1. Nb<sub>2</sub>Pd<sub>3</sub>S<sub>8</sub> in No. 55: r2SCAN E<sub>f</sub> -0.85 eV/atom
2. In<sub>2</sub>Ga<sub>2</sub>SbBi<sub>3</sub> in No. 6: MACE-MPA-0 (machine-learned potential) bulk modulus B 22 GPa
3. SnGe<sub>2</sub>S<sub>3</sub> in No. 156: SevenNet-l3i5 (machine-learned potential) (remark: doubtful: it relaxed to a cell whose proportions differ from the given one's by over 8%) elastic stiffness constant C<sub>44</sub> 17.31 GPa, ν<sub>VRH</sub> 0.314, polycrystalline longitudinal sound velocity 3.028 km s⁻¹, aggregate shear-wave velocity V<sub>S</sub> 1.578 km s⁻¹, elastic-constant Debye temperature T<sub>D</sub> 183.6 K
4. HgGeNP in No. 187, on the lattice of HgSiNP: rev-vdW-DF2 density of states within about 0.2 eV of the Fermi energy 0.979 states/eV per atom
5. OsSi in Pm-3m: optB88-vdW computed band-gap energy 0.00 eV; vs expt.: OsSi (cubic FeSi type, P213): band gap = 0.34 eV (300 K)
6. NbScO<sub>4</sub> in No. 115: PBEsol (remark: doubtful) average electron effective mass 0.60 m_e
7. rock-salt CaS: optB88-vdW volume 22.9 Å³/atom; vs expt.: volume = 23.03 Å³/atom (diffraction)
8. TaNb5N6 in P-62m, +0.8% biaxial strain in the (0001) plane: revPBE density of states within about 0.4 eV of the Fermi energy 0.216 states/eV per atom, strain energy per atom 3.004 meV/atom, half-trace of the in-plane stress tensor (compression negative) 5.285 GPa
9. SiC<sub>2</sub> in No. 164, +1% biaxial strain in the (0001) plane, other dimensions held: non-SCC DFTB (tight binding) wavenumber of the lowest-lying optical phonon at the Brillouin zone centre (negative if imaginary) 225.4 cm^-1
10. V<sub>2</sub>CaLi<sub>2</sub>O<sub>7</sub> in No. 63: PBE+U total magnetic moment per atom 0.00 μB/atom
11. ordered Nb<sub>0.5</sub>Ta<sub>0.5</sub>Si in No. 65: r2SCAN (remark: doubtful) density of states within about 0.2 eV of the Fermi energy 0.435 states/eV per atom
12. Al<sub>2</sub>Cu<sub>4</sub>Ni in No. 160, +1.5% biaxial strain in the (0001) plane: PET-OMat-S (machine-learned potential) strain energy per atom 3.896 meV/atom, half-trace of the in-plane stress tensor (compression negative) 3.244 GPa
13. GaScLa<sub>2</sub>O<sub>6</sub> in No. 187: SevenNet-0 (machine-learned potential) arithmetic mean of the Voigt and Reuss shear moduli 46.91 GPa, Young's modulus (Voigt–Reuss–Hill average) 126.7 GPa, elastic stiffness constant C<sub>11</sub> 183.9 GPa, elastic stiffness constant C<sub>12</sub> 120.5 GPa, elastic stiffness constant C<sub>13</sub> 116.3 GPa, elastic stiffness constant C<sub>33</sub> 197.8 GPa
14. ordered Si<sub>0.5</sub>Sn<sub>0.5</sub> in No. 194: SCAN density of states within about 0.2 eV of the Fermi energy 0.471 states/eV per atom, Fermi-surface average of v<sub>F</sub> 10.66 10⁵ m/s
15. beta-AlGaO<sub>3</sub>, +1.6% uniaxial strain along [100]: CHGNet 0.3.0+D3(BJ) (machine-learned potential) strain energy per atom 0.834 meV/atom, σ (uniaxial, tension positive) 1.700 GPa
16. NiAgAl3 in P3m1, +1.2% biaxial strain in the (0001) plane: r2SCAN+rVV10 density of states within about 0.4 eV of the Fermi energy 0.205 states/eV per atom, strain energy per atom 3.751 meV/atom, half-trace of the in-plane stress tensor (compression negative) 3.222 GPa